{"formula": "GaIn4Sb3Te3", "sg": "Pmm2", "xc": "DFT (r2SCAN)", "theoretical density [g cm⁻³]": 5.489, "⟨d_NN⟩ [angstrom]": 2.743, "lattice parameter a [angstrom]": 4.491, "lattice constant b [angstrom]": 13.46, "unit-cell edge length c [angstrom]": 6.390, "average nearest-neighbor distance around Ga (CN = 4) [angstrom]": 2.671}
{"formula": "Cu2MgTa", "sg": "Fm-3m", "xc": "BEEF-vdW", "cell volume per atom [Å^3/atom]": 15.2}
{"formula": "Cu2In2S3Te", "sg": "C2", "xc": "PET-OMAD-S (machine-learned potential)", "polycrystalline shear wave velocity [km/s]": 2.048, "Debye temperature Θ_D from the average sound velocity [K]": 241.9}
{"formula": "AlO6Sc2Y", "sg": "R3", "xc": "DFT-LDA", "remark": "doubtful", "average electron effective mass [m_0]": 2.00}
{"formula": "BiInTe2", "sg": "R3m", "xc": "DFT (r2SCAN)", "m_h* (harmonic average over directions) [m_0]": 0.251}
{"formula": "InTe", "sg": "R-3m", "case": "-2.4% biaxial strain in the (0001) plane, other dimensions held", "xc": "PBE0", "computed direct gap E_g,dir [eV]": 1.888, "observed": "unstrained InTe (I4/mcm): band gap 0.22 eV (polycrystal, optical absorption)"}
{"formula": "HfV2C2", "sg": "R-3m", "xc": "optB88-vdW", "remark": "doubtful: it includes the strain energy of another functional's geometry", "E_form [eV/atom]": -0.68}
{"formula": "Cd3Hg2MgTe6", "sg": "P3m1", "case": "[1-100] axis strained uniaxially by +1.2%", "xc": "MACE-MPA-0 (machine-learned potential)", "remark": "without LO-TO splitting", "highest-frequency Γ mode without LO–TO splitting [cm^-1]": 235}
{"formula": "Ga2SeTe2", "sg": "Imm2", "case": "(001) in-plane biaxial strain of +1%", "xc": "LC-ωPBE", "computed band gap E_g [eV]": 6.52, "observed": "unstrained Ga2SeTe2 (defect zincblende, vacancies without long-range order, F-43m): band gap 1.27 eV (optical transmission and reflectance)"}
{"formula": "AlAsPSc", "sg": "R3m", "case": "(11-20) in-plane biaxial strain of -0.5%", "xc": "DFT (r2SCAN)", "unit-cell edge length c [angstrom]": 40.54, "theoretical density [g cm⁻³]": 3.039, "⟨d_NN⟩ [angstrom]": 2.465, "shortest center-to-vertex distance in the P coordination polyhedron [angstrom]": 2.368, "longest P bond length in the first coordination shell [angstrom]": 2.566, "ε_zz (z normal to the (11-20) plane) [%]": 0.478}
{"formula": "Ge2NbO6Ru", "sg": "R3", "xc": "rVV10", "E_form [eV/atom]": -1.74}
{"formula": "AuLaSb2", "sg": "P4/nmm", "case": "in the LaCoSb2 lattice", "xc": "PET-OMat-S (machine-learned potential)", "remark": "without LO-TO splitting", "highest-frequency Γ mode without LO–TO splitting [cm^-1]": 167}
{"formula": "MgCd2ZnS4", "sg": "P-42m", "xc": "PET-OMat-S+D3(BJ) (machine-learned potential)", "Hill shear modulus [GPa]": 20.37, "modulus of elasticity (Hill average) [GPa]": 55.12, "highest zone-center phonon frequency of the computed cell [cm^-1]": 349.3, "excess enthalpy over a mechanical mixture of P-43m Mg3ZnS4 and P-43m Cd3ZnS4 [meV atom⁻¹]": 1.017, "Poisson's ratio (Hill)": 0.353, "longitudinal sound velocity v_l (polycrystalline) [km/s]": 4.726}
{"formula": "ordered VMo0.25W0.75", "sg": "Fmmm", "xc": "DFT (PBEsol)", "E_form [eV/atom]": -0.08}
{"formula": "Br2KTl", "sg": "P4/mmm", "xc": "DFT (PBEsol)", "cell volume per atom [Å^3/atom]": 35.2}
{"formula": "S2Se5TeW4", "sg": "Cm", "xc": "rVV10", "remark": "doubtful: it relaxed to a cell whose proportions differ from the given one's by over 8%", "m_h* (harmonic average over directions) [m_0]": 0.901, "Hill shear modulus [GPa]": 33.88, "modulus of elasticity (Hill average) [GPa]": 83.27, "highest zone-center phonon frequency of the computed cell [cm^-1]": 388.5, "excess enthalpy over a mechanical mixture of P3m1 W2STe3 and P3m1 W2SSe3 [meV atom⁻¹]": 7.561, "Poisson's ratio (Hill)": 0.229}
{"formula": "CdHgZn2S4", "sg": "P-42m", "xc": "PET-OMat-S+D3(BJ) (machine-learned potential)", "compression modulus [GPa]": 66}
{"formula": "AgAuF6", "sg": "R-3", "xc": "DFT (r2SCAN)", "lattice parameter a [angstrom]": 5.683, "unit-cell edge length c [angstrom]": 14.53, "theoretical density [g cm⁻³]": 5.135, "observed": "a = 5.283, c = 15.053 Å"}
{"formula": "P5Ta3", "sg": "Cmcm", "case": "(010) in-plane biaxial strain of +1.5%", "xc": "hybrid DFT (HSE06)", "computed band gap E_g [eV]": 0.00}
{"formula": "Hf3PtZn2", "sg": "P-3m1", "xc": "WC", "D(E) averaged from about 0.2 eV below to about 0.2 eV above E_F [states/eV per atom]": 0.878}
{"formula": "OsP4Ru", "sg": "P2/m", "xc": "DFT (r2SCAN)", "average P-site bond length (4 nearest neighbors) [angstrom]": 2.337}
{"formula": "Ag4CuIr", "sg": "I422", "case": "in the Mg4IrCu lattice", "xc": "DFT (PBEsol)", "remark": "without LO-TO splitting", "highest-frequency Γ mode without LO–TO splitting [cm^-1]": 194}
{"formula": "PbSn4Te5", "sg": "I4", "xc": "HISS", "remark": "doubtful: the cell's symmetry or starting geometry may have kept it from a lower structure", "computed band gap E_g [eV]": 0.47}
{"formula": "BeCd2SeTe3Zn", "sg": "Amm2", "xc": "PBEsol+U", "compression modulus [GPa]": 50}